Simulation summary

At the hybrid DFT (HSE06) level, RbMg3CdP3 in #25 shows a calculated band gap of 1.8 eV.
According to hybrid DFT (HSE06), Zr2Mn3Ga in R-3m (at 5 GPa) has a calculated band gap of 0.0 eV.
According to HSEsol, Sc2OS2 in #129 (biaxially strained by +2.4% in the (001) plane) has a calculated band gap of 0.7 eV.
At the hybrid DFT (HSE06) level, kyanite (Al2SiO5) in #2 (ε_biax = +2% in the (001) plane, all other strains zero) (remark: doubtful: a label or description may not fit the structure that was computed) shows a calculated band gap of 7.3 eV. Measurements on unstrained Al2SiO5 (kyanite, P-1) find a band gap of 9.4 eV (300 K, normal-incidence specular reflectance).
At the DD-PBE0 level, Cs2SnCl3Br in #107 (remark: doubtful: differences from other cells or methods may come from unequal k-meshes, smearings or other settings) shows a calculated band gap of 3.0 eV.
According to HSE06+D3(BJ), C7H3F2N in #11 (pressurized to 4 GPa) has a calculated band gap of 4.1 eV.
According to DFT (r2SCAN), SrZnBiF in P4/nmm (remark: doubtful: the gap is so narrow that the bands may be crossed or inverted) has a calculated band gap of 0.1 eV.
At the hybrid DFT (HSE06) level, Pb3SnHg2Te6 in #156 shows a calculated band gap of 0.0 eV.
At the hybrid DFT (HSE06) level, m-lanthanum niobate (remark: doubtful: the cell's symmetry or starting geometry may have kept it from a lower structure) shows a calculated band gap of 5.9 eV. Experimentally, it has a band gap of 4.35 eV (monoclinic fergusonite, powder, UV-vis diffuse reflectance).
At the DFT (r2SCAN) level, NbPdSi in #62 (biaxially strained by +2.4% in the (010) plane) shows a calculated band gap of 0.0 eV.
At the hybrid DFT (HSE06) level, Ir6GaAl5 in #65 shows a calculated band gap of 0.0 eV.
According to r²SCAN0, PbCN2 in P63/mmc has a calculated band gap of 2.1 eV.
According to HSEsol, TaTi2S2Se4 in Cm has a calculated band gap of 0.0 eV.
At the HISS level, β-tin selenide (pressurized to 0.5 GPa) shows a calculated band gap of 0.6 eV. Experiment gives SnSe (orthorhombic distorted rock salt) at ambient pressure a band gap of 0.9 eV (300 K, indirect).
According to hybrid DFT (HSE06), Sr3Sn2O7 in #63 has a calculated band gap of 4.0 eV.
According to DFT (PBEsol), TaNbAgCo3 in #160 has a calculated band gap of 0.0 eV.
According to r²SCAN+rVV10, Ge3S2Te4 in #156 (pressurized to 3 GPa) has a calculated band gap of 0.0 eV.
According to DFT (r2SCAN), calcite-type AlBO3 in R-3c has a calculated band gap of 6.8 eV.
At the DFT (PBEsol) level, Bi5SnS5 in #12 shows a calculated band gap of 0.0 eV.
According to N12, ScIn2Al2Sb5 in #160 has a calculated band gap of 0.3 eV.
According to MN15-L, BaPtS3 in P63/mmc has a calculated band gap of 1.2 eV.
According to hybrid DFT (HSE06), Cd2Sn2STe3 in #123 has a calculated band gap of 0.0 eV.
According to r²SCAN+D3(BJ), C10H6Te2 in #2 has a calculated band gap of 2.1 eV.
According to hybrid DFT (HSE06), CaMgAg2Al2 in #164 has a calculated band gap of 0.0 eV.
According to DFT (r2SCAN), CaFe4Sb12 in Im-3 has a calculated band gap of 0.0 eV. Measurements on it find a band gap of 0 eV (filled skutterudite, a metal, no gap).
At the M05-2X level, Ba3CaHf2O8 in #164 shows a calculated band gap of 8.1 eV.
At the hybrid DFT (HSE06) level, ZnTiGa2 in #123 shows a calculated band gap of 0.0 eV.
At the hybrid DFT (HSE06) level, MnCoAl in I4mm (on the lattice of MnCoGa) shows a calculated band gap of 0.0 eV.
According to PBEsol+DMFT, Co2Ag2CuNi in #12 has a calculated band gap of 0.0 eV.
At the HISS level, 3R-TaSe2 in R3m shows a calculated band gap of 0.0 eV. In experiments on it, the band gap is 0 eV (a metal, no gap).
According to hybrid DFT (HSE06), LaNi2C4 in I41/amd (on the lattice of LaNi2O4) has a calculated band gap of 0.0 eV.
At the rSCAN level, PdCuAsO in P4/nmm (+1.5% biaxial strain in the (001) plane) shows a calculated band gap of 0.0 eV.